crystal, symmetry, functional, cell volume per atom [Å³ per atom], experimental value
potassium metasilicate (K2SiO3), P2_1/c, optB88-vdW, 16.7, volume 16.80 Å³/atom (diffraction)
titanium dibromide (TiBr2), P-3m1, r2SCAN+D4, 26.6, -
Cs2ZnGe3Te8, P2_12_12_1, revTPSS, 37.0, "volume 35.86 Å³/atom (293 K, diffraction)"
ilmenite-type sodium bismuthate, -, DFT (r2SCAN), 14.3, volume 14.31 Å³/atom (diffraction)